In the lab, unstrained MgTiO3 (R-3) shows a highest zone-centre phonon of 714 cm⁻¹ (powder, 293 K, Raman spectroscopy).
Task: estimate the rigid-ion Morse (force field) result for MgTiO3 in Cmcm, No. 63 (on the lattice of MgSiO3) (remark: without LO-TO splitting).
Answer: top zone-centre optical mode 916 1/cm

Task: estimate the PBEsol result for ScTaC2 in R-3m, No. 166 (on the lattice of YTaC2).
Answer: ρ(300 K) 43 μΩ cm

Task: estimate the PBEsol result for EuNi3 in R-3m, No. 166.
Answer: lowest zone-centre optic mode frequency (negative when imaginary) 67.08 1/cm

Q: What does HISS give for BaSrCaB2O6 in Cm, No. 8?
A: The calculated electronic band gap is 6.6 eV.

Task: estimate the MS2 result for MnNiPdO6 in P312 (remark: doubtful: it includes the strain energy of another functional's geometry).
Answer: formation enthalpy -1.0 eV/atom

Q: What does r2SCAN give for Cu2CdSnSe3Te in Cm (-0.5% biaxial strain in the (010) plane)?
A: The V/N is 26 A^3/atom.

In experiments on unstrained Lu2Ti2O7 (Fd-3m), the density is 7290 kg/m³.
Task: estimate the HSE06 result for Lu2Ti2O7 in C2/m, No. 12 (+3% uniaxial strain along [001]).
Answer: lattice parameter a 6.540 Å, unit-cell parameter b 9.165 Å, c 5.372 Å, calculated density 5.859 g/cm³, mean distance to the closest neighbouring atom 1.894 Å and shortest center-to-vertex distance in the Lu coordination polyhedron 2.166 Å

Task: estimate the SCAN result for Si5GeSn4 in I-4m2 (at 2 GPa).
Answer: V/N 25 A^3/atom